DFT results

Within DFT-PBE, LuAlSe3 (space group No. 12) is found to have a density of 5.938 g/cm³, a mean distance to the nearest neighbour of 2.588 Å, a lattice constant a of 14.09 Å, a lattice constant b of 3.963 Å, a lattice constant c of 9.170 Å and a β of the conventional cell of 106.5 °. Within DFT-PBE, Ag3Bi2PS6 (space group No. 164) is found to have a density of 6.380 g/cm³, a mean distance to the nearest neighbour of 2.733 Å, a lattice constant a of 3.903 Å, a lattice constant c of 19.03 Å and a mean distance from the P site to its 6 nearest neighbours of 2.598 Å. In experiments on K2TaCl6 (Fm-3m), a = 9.978 Å (single crystal, 298 K, single-crystal X-ray diffraction). In experiments on K2TaCl6 (phase not stated), the density is 3.017 g/cm³. Within DFT-PBEsol, K2TaCl6 (space group No. 225) is found to have a density of 3.386 g/cm³, a mean distance to the nearest neighbour of 2.626 Å, a lattice constant a of 9.746 Å and a mean distance from the Ta site to its 6 nearest neighbours of 2.391 Å. In the lab, TaP (I41md) shows a density of 11.143 g/cm³ (X-ray). Within DFT-PBEsol, TaP (space group P-6m2) is found to have a density of 11.37 g/cm³, a mean distance to the nearest neighbour of 2.518 Å, a lattice constant a of 3.282 Å, a lattice constant c of 3.317 Å and a mean distance from the Ta site to its 6 nearest neighbours of 2.518 Å. Within DFT-PBEsol, PbSiC2 (space group No. 156) is found to have a density of 7.684 g/cm³, a mean distance to the nearest neighbour of 1.990 Å, a lattice constant a of 3.391 Å, a lattice constant c of 16.89 Å and a mean distance from the Pb site to its 4 nearest neighbours of 2.199 Å. Within DFT-r2SCAN, NbAg (space group R-3m) is found to have a density of 9.477 g/cm³, a mean distance to the nearest neighbour of 2.832 Å, a lattice constant a of 2.832 Å, a lattice constant c of 15.20 Å and a shortest distance from Ag to another atom of 2.832 Å. WVSe4 (space group No. 187) was studied in PBE+D3(BJ), where its density equals 7.789 g/cm³, its mean distance to the nearest neighbour equals 2.508 Å, its lattice constant a equals 3.285 Å, its lattice constant c equals 12.56 Å and its mean distance from the Se site to its 3 nearest neighbours equals 2.508 Å. Within DFT-r2SCAN, In2AsSb (space group P-4m2) is found to have a density of 5.569 g/cm³, a mean distance to the nearest neighbour of 2.714 Å, a lattice constant a of 4.478 Å, a lattice constant c of 6.339 Å and a mean distance from the As site to its 4 nearest neighbours of 2.683 Å. TiTaC2 (space group No. 123) was studied in DFT-PBEsol, where its density equals 10.04 g/cm³, its mean distance to the nearest neighbour equals 2.182 Å, its lattice constant a equals 3.097 Å, its lattice constant c equals 4.363 Å and its mean distance from the Ta site to its 6 nearest neighbours equals 2.187 Å. Within DFT-PBEsol, Ba2La2CuO6 (space group No. 139) is found to have a density of 6.436 g/cm³, a mean distance to the nearest neighbour of 2.235 Å, a lattice constant a of 3.737 Å, a lattice constant c of 26.32 Å and a mean distance from the Cu site to its 4 nearest neighbours of 1.868 Å. Sn2SSe (space group Pmn21) was studied in rev-vdW-DF2, where its density equals 5.579 g/cm³, its mean distance to the nearest neighbour equals 2.716 Å, its lattice constant a equals 4.109 Å, its lattice constant b equals 11.46 Å, its lattice constant c equals 4.405 Å and its mean distance from the Sn site to its 3 nearest neighbours equals 2.746 Å. Within DFT-r2SCAN, Hf3SnO8 (space group No. 2) is found to have a density of 7.836 g/cm³, a mean distance to the nearest neighbour of 2.044 Å, a lattice constant a of 5.623 Å, a lattice constant b of 8.182 Å and a lattice constant c of 8.183 Å. When WC (hexagonal, P-6m2) is measured, the density is 15630 kg/m³. zincblende WC was studied in DFT-PBE, where its density equals 12.55 g/cm³, its mean distance to the nearest neighbour equals 2.034 Å, its lattice constant a equals 4.697 Å and its mean distance from the W site to its 4 nearest neighbours equals 2.034 Å. Within DFT (LDA), Al3RhN (space group No. 221) is found to have a density of 5.560 g/cm³, a mean distance to the nearest neighbour of 2.109 Å, a lattice constant a of 3.895 Å and a mean distance from the Al site to its 2 nearest neighbours of 1.948 Å. Within DFT-PBEsol, Hf2ZrWN4 (space group No. 65) is found to have a density of 12.90 g/cm³, a mean distance to the nearest neighbour of 2.217 Å, a lattice constant a of 6.265 Å, a lattice constant b of 8.921 Å, a lattice constant c of 3.170 Å and a mean distance from the W site to its 6 nearest neighbours of 2.206 Å. Within DFT-PBE, Pb3CGe2 (space group No. 156) is found to have a density of 7.519 g/cm³, a mean distance to the nearest neighbour of 2.556 Å, a lattice constant a of 4.291 Å, a lattice constant c of 10.79 Å and a mean distance from the Pb site to its first shell of neighbours of 2.633 Å. In experiments on unstrained PtP2 (Pa-3), the density is 9.01 g/cm³ (298 K). Within DFT-PBEsol, pyrite-type PtP2 (space group No. 205) (biaxially strained by +1.5% in the (001) plane) is found to have a density of 9.024 g/cm³, a mean distance to the nearest neighbour of 2.265 Å, a shortest distance from P to its first shell of neighbours of 2.200 Å, a longest distance from P to its first shell of neighbours of 2.418 Å and a strain normal to the (001) plane of -0.524 %. Within DFT-PBE, Ti5Nb2N7 (space group C2/m) (C2/m order with 33% unlike pairs) is found to have a density of 6.238 g/cm³, a mean distance to the nearest neighbour of 2.125 Å, a lattice constant a of 10.06 Å, a lattice constant b of 3.034 Å, a lattice constant c of 9.161 Å and a β of the conventional cell of 95.32 °. Experimentally, SiO2 (P3121) has a density of 2.65 g/cm³ (β-quartz (low-temperature form, trigonal), 293 K) and a = 4.903, c = 5.393 Å (quartz). SiO2 (space group No. 152) was studied in DFT (LDA), where its density equals 2.699 g/cm³, its mean distance to the nearest neighbour equals 1.613 Å, its lattice constant a equals 4.878 Å, its lattice constant c equals 5.381 Å and its mean distance from the Si site to its 4 nearest neighbours equals 1.615 Å. Within DFT-PBE, SnSi2 (space group No. 191) is found to have a density of 4.775 g/cm³, a mean distance to the nearest neighbour of 2.675 Å, a lattice constant a of 4.237 Å, a lattice constant c of 3.911 Å and a shortest distance from Sn to another atom of 3.132 Å. Within DFT-PBEsol, Au4AgPdSn6 (space group No. 156) is found to have a density of 10.80 g/cm³, a mean distance to the nearest neighbour of 2.787 Å, a lattice constant a of 4.269 Å, a lattice constant c of 16.70 Å and a mean distance from the Pd site to its 8 nearest neighbours of 2.752 Å. Experiment gives PtSi (Pnma) a density of 12.4 g/cm³ (300 K). PtSi (space group No. 198) was studied in DFT-PBEsol, where its density equals 12.60 g/cm³, its mean distance to the nearest neighbour equals 2.445 Å, its lattice constant a equals 4.900 Å and its mean distance from the Pt site to its 13 nearest neighbours equals 2.874 Å. ordered ZrSi0.5Ge0.5O4 (space group No. 8) was studied in DFT-r2SCAN, where its density equals 4.509 g/cm³, its mean distance to the nearest neighbour equals 1.808 Å, its lattice constant a equals 12.16 Å, its lattice constant b equals 3.759 Å, its lattice constant c equals 6.942 Å and its β of the conventional cell equals 107.4 °. As measured, unstrained ZrN (Fm-3m) has a density of 7.32 g/cm³ (theoretical density). rock-salt ZrN (space group Fm-3m) (+0.75% uniaxial strain along [001]) was studied in DFT-PBEsol, where its density equals 7.361 g/cm³, its mean distance to the nearest neighbour equals 2.275 Å, its shortest distance from N to its first shell of neighbours equals 2.275 Å, its longest distance from N to its first shell of neighbours equals 2.294 Å and its mean transverse strain equals -0.118 %.